trigonal tellurium was studied in r2SCAN+D3(BJ)-ATM, where its volume equals 34.8 Å³/atom. Measurements on it find a volume of 33.77 Å³/atom (diffraction).
Within PET-MAD-S 1.6+D3(BJ) (machine-learned potential), ZrMo2O8 (zirconium molybdate) in #164 (remark: doubtful: it relaxed to a cell whose proportions differ from the given one's by over 8%) is found to have a volume of 14.8 Å³/atom. When ZrMo2O8 (C2/c) is measured, the volume is 13.00 Å³/atom (diffraction).
Within SevenNet-0 (machine-learned potential), CoNiSi4 in #123 is found to have a volume of 13.1 Å³/atom.
Within PBE+D3(BJ), InAlO3 in #155 is found to have a volume of 10.7 Å³/atom.
Within r2SCAN meta-GGA, ordered ZnS0.75Se0.25 in #38 is found to have a volume of 20.3 Å³/atom.
HfNiSi4 in #12 was studied in PET-OMat-S (machine-learned potential), where its volume equals 15.7 Å³/atom.
Within DFT (PBEsol), ThAgPO in #129 is found to have a volume of 16.8 Å³/atom.
ZrNb2 in #187 was studied in DFT (PBEsol), where its volume equals 19.0 Å³/atom.
CoNiGeSi in P21 was studied in MACE-MPA-0 (machine-learned potential), where its volume equals 11.7 Å³/atom.
Sr2ZrTiO6 in I4/m was studied in rigid-ion Morse (force field), where its volume equals 13.1 Å³/atom.
Within SevenNet-l3i5+D3(BJ) (machine-learned potential), A-lanthana is found to have a volume of 16.2 Å³/atom. In experiments on La2O3 (Ia-3), the volume is 18.62 Å³/atom (diffraction).
Ni3Ga4 in #12 was studied in DFT (PBE), where its volume equals 14.8 Å³/atom. Experimentally, Ni3Ga4 (Ia-3d) has a volume of 13.27 Å³/atom (diffraction).